First-principles data

r2SCAN gives Zr4Pt4SnGeSi2 in Pm (-1.2% uniaxial strain along [001]) (remark: doubtful) a mean electron effective mass of 1.09 m_e.

RPA@r²SCAN predicts that TiPtSn in P6<sub>3</sub>/mmc has a formation energy of -0.70 eV/atom.

r2SCAN gives Ir<sub>7</sub>RhNi<sub>2</sub> in P3m1 (-1.5% strain applied along the [0001] axis) a volume of 13.5 Å³/atom.

r2SCAN gives Cu5Sn4 in I4/mmm a density of states within about 0.2 eV of the Fermi level of 0.363 states/eV per atom.

PET-OMAD-S+D3(BJ) (machine-learned potential) gives SbAs<sub>3</sub>Se<sub>6</sub> in P2<sub>1</sub>/m (+0.8% strain applied along the [100] axis) a volume of 22.7 Å³/atom.

r2SCAN predicts that Ag<sub>2</sub>In<sub>3</sub>Bi in Fmm2 has a lowest optical phonon at the zone centre (negative if imaginary) of 40.51 cm⁻¹.

GW (G0W0@r²SCAN) predicts that C<sub>10</sub>H<sub>8</sub>BrN<sub>3</sub>O<sub>2</sub> in P2<sub>1</sub>/m ((001) in-plane biaxial strain of +2%, no out-of-plane cell relaxation) has a computed smallest direct gap of 5.067 eV.

r2SCAN gives cubic double perovskite Ba<sub>2</sub>MgWO<sub>6</sub> a formation energy of -3.05 eV/atom.

PET-OMAD-S+D3(BJ) (machine-learned potential) predicts that BeZn<sub>3</sub>S<sub>3</sub>Se in Cm has a formation energy of -0.84 eV/atom.

LDA predicts that beta-AgGaO<sub>2</sub> ((100) plane strained biaxially by +1%) (remark: doubtful: the gap is so narrow that the bands may be inverted) has a hole mass (harmonic mean over directions) of 4.308 m_e.

HSE06+D3(BJ) predicts that C6H5NTe3 in P21/m (at 1 GPa) (remark: doubtful) has a density of states within about 0.4 eV of the Fermi level of 0.080 states/eV per atom.

MACE-MPA-0 (machine-learned potential) gives Mn5Ge in P-62m a formation energy of -0.08 eV/atom.

r2SCAN gives A15 Nb<sub>3</sub>Au (+0.75% strain applied along the [001] axis) a volume of 17.8 Å³/atom. Experimentally, unstrained Nb3Au (Pm-3n) has a volume of 17.66 Å³/atom (diffraction).

PET-MAD-S 1.6 (machine-learned potential) predicts that Y<sub>2</sub>Ga<sub>2</sub>Ti<sub>2</sub>N in I4/mmm has a volume of 22.5 Å³/atom.

HSE06 gives auricupride (Cu<sub>3</sub>Au) a computed band gap of 0.00 eV. In the lab, Cu3Au (Pm-3m) shows a band gap of 0 eV (a metal, no gap).

r2SCAN predicts that MgCdTe2 in Amm2 has a bulk modulus of 22 GPa.

PBEsol predicts that La3PtPd8 in R-3m has an elastic constant C33 of 219.2 GPa, an elastic constant C44 of 34.30 GPa, a Poisson's ratio (Hill average) of 0.363, a longitudinal speed of sound in a polycrystal of 4.239 km/s, a transverse speed of sound in a polycrystal of 1.965 km/s and an elastic Debye temperature of 248.6 K.

HSE06 predicts that InGaB<sub>2</sub>As<sub>4</sub> in Cm has an onset of strong absorption (10 per μm) of 2.655 eV, a reflectance at 589 nm of 32.72 %, a refractive index at 589 nm of 3.661, an extinction coefficient at 589 nm of 0.200, a refractive index at 193 nm of 1.974 and an extinction coefficient at 193 nm of 3.083.

r2SCAN gives Zr<sub>3</sub>TiSb<sub>4</sub> in P3m1 a density of states within about 0.2 eV of the Fermi level of 0.466 states/eV per atom, a shear modulus (Hill average) of 49.54 GPa, a Young's modulus (Hill average) of 127.1 GPa, an elastic constant C11 of 135.2 GPa, an elastic constant C12 of 69.40 GPa and an elastic constant C13 of 80.44 GPa.

r2SCAN gives Ir<sub>2</sub>Tl<sub>5</sub> in C2/c an elastic Debye temperature of 139.7 K.

PBEsol gives Sr<sub>4</sub>CaO<sub>5</sub> in I4/m a shear modulus (Hill average) of 62.54 GPa, a Young's modulus (Hill average) of 154.4 GPa, an elastic constant C11 of 187.1 GPa, an elastic constant C12 of 54.95 GPa and an elastic constant C13 of 49.53 GPa.

HSE12 predicts that K<sub>2</sub>BaMnV<sub>2</sub>O<sub>8</sub> in P-3m1 ((11-20) plane strained biaxially by +1%) has a largest spin moment on one atom of 4.579 μB.

LDA predicts that Ti<sub>4</sub>ZrSe<sub>10</sub> in P-3m1 (sheared by +2.25% between the [1-100] and [11-20] axes) has a density of states within about 0.4 eV of the Fermi level of 0.395 states/eV per atom.

r2SCAN predicts that HfRh<sub>5</sub> in Cmmm (at 4 GPa) has a volume of 14.4 Å³/atom.